Calculations on CdZnO2 in Cm, #8 (Cm order with 50% unlike pairs) with r²SCAN yield a computed band gap of 0.4 eV.

Calculations on Zn2GaAl3O8 in Cm, #8 (+1.5% biaxial strain in the (001) plane, other dimensions held) with PBE (remark: doubtful) yield a hole mass (harmonic mean over directions) of 1.465 m_e.

Calculations on KAlTi2O6 in P4/mmm with PBE yield a computed smallest direct gap of 1.258 eV.

Measurements on CaH2 (orthorhombic, Pnma) find a density of 1.9 g/cm³ (calculated from unit cell). Calculations on CaH2 in P42/mnm, #136 with LDA yield a density of 1.591 g/cm³, a mean distance to the nearest neighbour of 2.190 Å, a lattice constant a of 4.926 Å, a lattice constant c of 3.622 Å and a mean distance from the Ca site to its 6 nearest neighbours of 2.213 Å.

When SiO2 (C2221) is measured, the volume is 15.08 Å³/atom (diffraction). With PET-OMat-S (machine-learned potential), we obtain for orthorhombic tridymite (SiO2) in C2221, #20 a volume of 16 Å³ per atom.

Calculations on Ga2InN3 in R3, #146 with PET-MAD-S 1.6 (machine-learned potential) yield an energy of formation of -0.4 eV per atom.

With PBE, we obtain for Hf3ZrN2 in Amm2, #38 a longest distance from N to its first shell of neighbours of 2.282 Å.

Calculations on Ir4GeSi3 in R3, #146 with PBE yield a density of 13.82 g/cm³, a mean distance to the nearest neighbour of 2.495 Å, a lattice constant a of 6.778 Å, a lattice constant c of 8.388 Å and a mean distance from the Ir site to its 13 nearest neighbours of 2.771 Å.